First-principles data

According to LAK, PdBaO$_3$ (#186) has an enthalpy of formation of -1.73 eV per atom.
At the r2SCAN meta-GGA level, Heusler TiMnCo$_2$ (remark: doubtful) shows an average volume per atom of 12.5 A^3/atom.
At the r2SCAN meta-GGA level, TlCdCsCl$_6$ (#149) (-0.75% biaxial strain in the (0001) plane) shows an average volume per atom of 34.8 A^3/atom.
At the LDA+SOC level, CrVMoTaC$_2$ (#99) shows a N(E) within ~0.2 eV of E$_F$ of 0.548 states/eV per atom.
According to r2SCAN+rVV10, ordered Hf$_{0.5}$Zr$_{0.25}$Ti$_{0.25}$Se$_2$ (#12) has a reciprocal of the direction-averaged inverse hole effective mass of 0.233 m0.
According to r2SCAN meta-GGA, Cu$_4$Ti$_3$ (#139) (+0.5% uniaxial strain along [001]) has a N(E) within ~0.2 eV of E$_F$ of 0.401 states/eV per atom, a spin polarization near E$_F$ of -5.11 %, a largest atomic spin magnetic moment of 0.395 Bohr magnetons, an E$_{strained}$ − E$_{unstrained}$ of 0.176 meV atom⁻¹ and a uniaxial normal stress (compression negative) of 0.698 GPa. Experiment gives unstrained Cu4Ti3 (I4/mmm) an ordered moment of 0.17 μB (single crystal, for Ti, 5 K, single-crystal neutron diffraction).
According to MACE-MPA-0 (machine-learned potential), Ga$_6$Ir$_2$CeLa (#38) (+2% biaxial strain in the (001) plane, other dimensions held) has an E$_{strained}$ − E$_{unstrained}$ of 6.999 meV atom⁻¹ and a ⟨σ$_∥$⟩ (tension positive) of 2.668 GPa.
According to DFT (PBEsol), InNaSe$_2$ (#164) (-3% biaxial strain in the (0001) plane, other dimensions held) (remark: without LO-TO splitting) has an ω$_{max}$(Γ) of 223 cm⁻¹.
According to DFT (PBEsol), BaPt2Zn2 (I4/mmm) (at 3 GPa) has a calculated energy band gap of 0.00 eV.
At the DFT (PBEsol) level, Ga$_5$ZnZr$_2$ (#65) shows an enthalpy of formation of -0.45 eV per atom.
According to DFT (PBEsol), NbFeO$_4$ (#30) (on the lattice of ScNbO4) has a largest atomic spin magnetic moment of 3.893 Bohr magnetons.
At the DFT (PBEsol) level, NaBrF2 (P63/mmc) shows a static dielectric constant κ of 6.1.
At the HSE06 hybrid DFT level, Zr$_3$WC$_4$ (#38) shows a lowest q = 0 optical phonon frequency ν$_{opt}$ (minus sign if imaginary) of 100.3 cm⁻¹.
At the PET-OMat-S (machine-learned potential) level, Cu$_2$MoTi$_3$ (#123) shows an average volume per atom of 15.0 A^3/atom.
According to DFT (PBEsol), Sr2RuAgN (P4/mmm) has a N(E) within ~0.2 eV of E$_F$ of 0.396 states/eV per atom, a polycrystalline shear modulus in the Voigt-Reuss-Hill approximation of 37.75 GPa, a modulus of elasticity (Hill average) of 96.50 GPa, a C$_{11}$ of 114.4 GPa, a C$_{12}$ of 18.60 GPa and a C$_{13}$ of 33.52 GPa.
According to DFT (PBEsol), TiVC (P21/m) has a lowest q = 0 optical phonon frequency ν$_{opt}$ (minus sign if imaginary) of 220.5 cm⁻¹.
According to r2SCAN meta-GGA, ordered In$_{0.5}$Ga$_{0.5}$S (#46) has a reciprocal of the direction-averaged inverse hole effective mass of 0.544 m0 and a maximum zone-centre phonon frequency ω$_{max}$ of the modelled cell of 393.5 cm⁻¹.
According to r2SCAN meta-GGA, PtV$_5$ (#65) (remark: without LO-TO splitting) has an ω$_{max}$(Γ) of 299 cm⁻¹.
According to DFT (PBEsol), AlNi$_2$Ti (#194) has a bulk modulus B$_0$ of 171 GPa.
According to CHGNet 0.3.0 (machine-learned potential), L12 Ni$_3$Ge (-4.5% biaxial strain in the (111) plane) (remark: without LO-TO splitting) has an ω$_{max}$(Γ) of 288 cm⁻¹.
At the DFT (PBEsol) level, MgScCuP2 (P3m1) shows a bulk modulus B$_0$ of 64 GPa.
At the Stillinger-Weber (force field) level, Hg3ZnSe4 (Amm2) (at 2 GPa) shows an average volume per atom of 25.8 A^3/atom.
At the HSE06 hybrid DFT level, Ga$_5$PdSc (#123) shows an enthalpy of formation of -0.55 eV per atom.
According to DFT-LDA, RuIrMoW (#47) has an enthalpy of formation of -0.15 eV per atom.